Compound; Space group; System; observed; Method; Volume [Å³ per atom]
MgGeAs2; I-42d; -; -; DFT (LDA); 24.1
Ta6GaSi; Pm-3; -; -; DFT (r2SCAN); 16.9
Cd4SeS3; Amm2; -; -; DFT (r2SCAN); 27.5
GeO2; Pna21; [100] axis strained uniaxially by +0.5%; unstrained GeO2 (P42/mnm): volume = 9.23 Å³/atom (diffraction); DFT (r2SCAN); 15.5